Computed values

According to r2SCAN+rVV10, Y$_{2}$VTe$_{5}$ (R-3m, rhombohedral) has a V/N of 31.6 Å³/atom.
According to DFT (r2SCAN), alpha-lithia has a bulk modulus B$_{0}$ of 87 GPa. In the lab, Li2O (Fm-3m) shows a bulk modulus of 75 GPa (antifluorite (alpha), powder XRD under pressure).